First-principles data

Rh<sub>10</sub>As<sub>4</sub>P (R-3m) | DFT (r2SCAN) | shear modulus μ 80.1 GPa | modulus of elasticity 214 GPa | ν 0.34 | calculated density 9.98 g/cm³ | bulk modulus 216 GPa | universal elastic anisotropy index 1.1
wurtzite InP (P6<sub>3</sub>mc) | r2SCAN+rVV10 | effective mass of electrons 0.09 m₀; vs experimental value: InP (P63mc): electron mass 0.078 m_e (nanostructure, along c, magneto-photoluminescence up to 29 T)
SrEuAu<sub>2</sub>Sb<sub>2</sub> (P-3m1) | hybrid DFT (HSE06) | calculated band gap 0.00 eV
LaNi<sub>4</sub>Ge<sub>2</sub> (R-3m) | DFT (r2SCAN) | density of states at the Fermi level 0.79 per eV per atom